Task: estimate the revTPSS result for RhCoCl<sub>6</sub> [R-3].
Answer: total magnetic moment per atom 0.49 Bohr magnetons per atom

Q: What does BEEF-vdW give for WMo2TiSe8 [P3m1]?
A: The density of states within about 0.4 eV of the Fermi energy is 0.209 states/eV per atom.

Q: What does PET-OMat-S (machine-learned potential) give for Cd<sub>4</sub>SrBaO<sub>6</sub> [C2/m]?
A: The bulk modulus is 100 GPa.

Q: What does v2-sregTM give for RuFeCa<sub>3</sub>Se<sub>8</sub> [R3m]?
A: The density of states within about 0.4 eV of the Fermi energy is 0.472 states/eV per atom, the spin polarization ratio near the Fermi energy is 5.78 % and the largest on-site spin moment is 2.954 μB.

Task: estimate the MACE-MPA-0 (machine-learned potential) result for CoPdSi [P4/nmm].
Answer: bulk modulus 164 GPa

Task: estimate the optB88-vdW result for barium calcium tungstate [C2/m].
Answer: theoretical E<sub>gap</sub> 2.79 eV
Experimentally, Ba2CaWO6 (I4/m) has a band gap of 3.6 eV (powder, diffuse reflectance).

Q: What does r2SCAN give for Y<sub>2</sub>Mg [I4/mmm] (+1.5% biaxial strain in the (100) plane)?
A: The unit-cell edge length c is 12.80 angstrom, the ρ is 3.705 g/cm^3, the average distance from each atom to its closest neighbor is 3.300 angstrom, the shortest Y–neighbor distance in the first coordination shell is 3.300 angstrom, the longest Y bond length in the first coordination shell is 3.905 angstrom and the strain perpendicular to the (100) plane is -1.319 %.

Task: estimate the OFR2 result for GaCdAg<sub>6</sub> [P4/mmm].
Answer: ΔE<sub>f</sub> -0.02 eV per atom

Q: What does r2SCAN give for silver gallium selenide [P4<sub>2</sub>/m]?
A: The elastic modulus C<sub>33</sub> is 47.31 GPa, the elastic modulus C<sub>44</sub> is 1.41 GPa, the isotropic Poisson ratio (VRH) is 0.301, the speed of sound (longitudinal, polycrystalline) is 1.786 km s⁻¹, the polycrystalline transverse sound velocity is 0.952 km s⁻¹ and the elastic-constant Debye temperature T<sub>D</sub> is 100.7 K.
In the lab, AgGaSe2 (chalcopyrite, I-42d) shows a Debye temperature of 156 K.

Q: What does r2SCAN give for BiLuBa<sub>2</sub>O<sub>6</sub> [C2/m]?
A: The theoretical direct band gap is 2.412 eV.

Task: estimate the HSE06 result for RhSc<sub>2</sub>Lu<sub>4</sub>O<sub>12</sub> [P1] (remark: doubtful: it includes the strain energy of another functional's geometry).
Answer: ΔE<sub>f</sub> -2.96 eV per atom

Q: What does r2SCAN give for Mn3Pd4In [I4/mmm] (at 2 GPa) (remark: not the ground state)?
A: The theoretical E<sub>gap</sub> is 0.00 eV.

Q: What does PET-OMAD-S (machine-learned potential) give for InGa3N4 [R3m] (on the lattice of InAl3N4)?
A: The bulk modulus is 210 GPa.

Q: What does HSE06+D3 give for C<sub>7</sub>H<sub>6</sub>Cl<sub>4</sub>N<sub>2</sub>O<sub>2</sub> [Cc]?
A: The theoretical E<sub>gap</sub> is 3.89 eV.

Task: estimate the r2SCAN+rVV10 result for Zr4N2O5 [I4cm] (+2% biaxial strain in the (110) plane, other dimensions held).
Answer: theoretical direct band gap 2.883 eV

Task: estimate the rev-vdW-DF2 result for the tungsten vanadium sulfide WVS₄ [R3m, No. 160].
Answer: volume 17.4 Å³ per atom